First-principles data

## antifluorite rubidium oxide (#225)
DFT-r2SCAN results
volume: 25.6 Å³/atom
experimental value: volume = 25.52 Å³/atom (diffraction)

## Zr2N (I41/amd), (101) surface
r²SCAN+rVV10 results
work function: 3.01 eV